Simulation summary

* tetragonal Sn4AgAu in No. 123: PBEsol DOS within ~0.4 eV of E_F 0.466 states/eV per atom, highest Γ-point phonon frequency of the simulation cell 141.5 cm⁻¹
* rhombohedral InPt3 in No. 166: HSEsol+SOC DOS within ~0.4 eV of E_F 0.505 states/eV per atom
* tetragonal CoTa8Si3 in No. 89: LDA DOS within ~0.4 eV of E_F 0.683 states/eV per atom
* monoclinic Al6C3Te2S in No. 5: PBEsol DOS within ~0.4 eV of E_F 0.215 states/eV per atom, highest Γ-point phonon frequency of the simulation cell 664.1 cm⁻¹, Al2CS–Al2CTe mixing energy (P-4m2 endmembers as reference) 30.02 meV atom⁻¹
* tetragonal CoFeSc3Mg in No. 139: HISS (remark: doubtful: the cells may be in different spin or electronic states, so their differences needn't come from the stated change) DOS within ~0.4 eV of E_F 0.149 states/eV per atom, highest Γ-point phonon frequency of the simulation cell 340.6 cm⁻¹
* L12 TaCo3 in Pm-3m: v2-sregTM DOS within ~0.4 eV of E_F 0.854 states/eV per atom
* tetragonal ordered Ca3Mg0.5Cd1.5In in No. 107: optB86b-vdW DOS within ~0.4 eV of E_F 0.612 states/eV per atom
* orthorhombic ZnAuAgMgCa in No. 20: PBEsol DOS within ~0.4 eV of E_F 0.446 states/eV per atom, highest Γ-point phonon frequency of the simulation cell 254.8 cm⁻¹, CaMgAu2Zn–CaMgAg2Zn mixing energy (I-4m2 endmembers as reference) -2.737 meV atom⁻¹
* hexagonal AlAuZr in No. 187: PBEsol DOS within ~0.4 eV of E_F 0.613 states/eV per atom, highest Γ-point phonon frequency of the simulation cell 335.8 cm⁻¹
* monoclinic ordered Hf0.5Zr0.5Mg5 in No. 12: r²SCAN DOS within ~0.4 eV of E_F 0.601 states/eV per atom, highest Γ-point phonon frequency of the simulation cell 278.9 cm⁻¹, HfMg5–ZrMg5 mixing energy (Cmmm endmembers as reference) 0.307 meV atom⁻¹
* Cr2MoRh6Pt3 in C2/m: LDA DOS within ~0.4 eV of E_F 1.056 states/eV per atom, spin polarization near the Fermi level 37.91 %, largest local spin magnetic moment μ_spin 2.471 Bohr magnetons
* Ga6N2P3As in P3m1, +2% biaxial strain in the (0001) plane: r²SCAN-L DOS within ~0.4 eV of E_F 0.054 states/eV per atom, strain energy per atom 11.24 meV atom⁻¹, average in-plane normal stress (+ tensile, − compressive) 3.719 GPa
* orthorhombic Al2FeMnYC in No. 47: PBEsol+SOC DOS within ~0.4 eV of E_F 0.653 states/eV per atom, largest local spin magnetic moment μ_spin 0.411 Bohr magnetons, largest magnitude of the atomic orbital moment μ_L 0.013 Bohr magnetons
* AlB2-type manganese diboride in No. 191, under uniaxial strain of +0.75% in the [1-100] direction: r²SCAN DOS within ~0.4 eV of E_F 0.142 states/eV per atom, highest Γ-point phonon frequency of the simulation cell 901.8 cm⁻¹, largest local spin magnetic moment μ_spin 3.006 Bohr magnetons, strain energy per atom 0.722 meV atom⁻¹, uniaxial stress (+ tensile, − compressive) 3.876 GPa; vs experiment: unstrained MnB2 (P6/mmm): ordered moment 2.6 μB (for Mn, 77 K)
* YRuO3 in Pnma, +2.4% biaxial strain in the (010) plane, other dimensions held: PBEsol DOS within ~0.4 eV of E_F 0.580 states/eV per atom, spin polarization near the Fermi level -34.20 %, largest local spin magnetic moment μ_spin 0.609 Bohr magnetons, strain energy per atom 19.89 meV atom⁻¹, average in-plane normal stress (+ tensile, − compressive) 11.25 GPa; vs experiment: unstrained YRuO3 (Pnma): ordered moment 0.33 μB (for Ru, 1.7 K, neutron powder diffraction)
* tetragonal Ag2Sc3In in No. 123: PBEsol DOS within ~0.4 eV of E_F 0.933 states/eV per atom
* YAg2GaSi in Cmcm: BEEF-vdW DOS within ~0.4 eV of E_F 0.358 states/eV per atom, YAg2Si2–YAg2Ga2 mixing energy (I4/mmm endmembers as reference) -1.872 meV atom⁻¹
* monoclinic AlPt2Lu2 in No. 12: PBEsol DOS within ~0.4 eV of E_F 0.632 states/eV per atom
* Pt3Ag2 in C2/m: vdW-DF3-opt2 DOS within ~0.4 eV of E_F 0.820 states/eV per atom
* trigonal Mo3TaS4Se4 in No. 156: LDA DOS within ~0.4 eV of E_F 0.224 states/eV per atom
* Sc3Hf in Immm: BEEF-vdW DOS within ~0.4 eV of E_F 1.578 states/eV per atom
* cubic FeRuHfGe in No. 216: AM05 DOS within ~0.4 eV of E_F 0.317 states/eV per atom
* monoclinic ordered V5In0.5Ga0.5 in No. 12, (100) biaxial strain, ε = -1%: r²SCAN DOS within ~0.4 eV of E_F 0.874 states/eV per atom, strain energy per atom 2.604 meV atom⁻¹, average in-plane normal stress (+ tensile, − compressive) -3.147 GPa
* tetragonal ZrGd3O in No. 115, under uniaxial strain of -1.5% in the [001] direction: HSE06 DOS within ~0.4 eV of E_F 0.662 states/eV per atom, largest local spin magnetic moment μ_spin 7.152 Bohr magnetons, strain energy per atom 1.456 meV atom⁻¹, uniaxial stress (+ tensile, − compressive) -1.338 GPa
* hexagonal Zr3C2P in No. 194: HSE06 DOS within ~0.4 eV of E_F 0.207 states/eV per atom
* monoclinic AuRh2La2 in No. 10: HSE06 DOS within ~0.4 eV of E_F 0.458 states/eV per atom
* cubic ScY3S4 in No. 221: mBEEF DOS within ~0.4 eV of E_F 0.489 states/eV per atom, ScS–YS mixing energy (Fm-3m endmembers as reference) 21.91 meV atom⁻¹
* hexagonal Sn4GaZnCo6 in No. 191, lattice fixed to that of Co6ZnGaGe4: GAM DOS within ~0.4 eV of E_F 0.908 states/eV per atom, spin polarization near the Fermi level -45.26 %, largest local spin magnetic moment μ_spin 0.773 Bohr magnetons
* orthorhombic ordered Mn3GaSn0.5Si1.5 in No. 65: vdW-DF-cx DOS within ~0.4 eV of E_F 0.842 states/eV per atom, spin polarization near the Fermi level -49.19 %, largest local spin magnetic moment μ_spin 1.778 Bohr magnetons
* orthorhombic La2MgN2 in No. 69: TASK DOS within ~0.4 eV of E_F 0.275 states/eV per atom
* hexagonal MoW4NbC6 in No. 187: AM05 DOS within ~0.4 eV of E_F 0.271 states/eV per atom
* orthorhombic Ir6Lu2YCa3 in No. 65: HSE06 DOS within ~0.4 eV of E_F 0.309 states/eV per atom, Voigt–Reuss–Hill shear modulus 55.77 GPa, Young's modulus E in the Hill approximation 143.4 GPa, Hill-averaged Poisson ratio 0.286, polycrystalline longitudinal sound velocity 3.890 km/s, polycrystalline shear wave velocity 2.130 km/s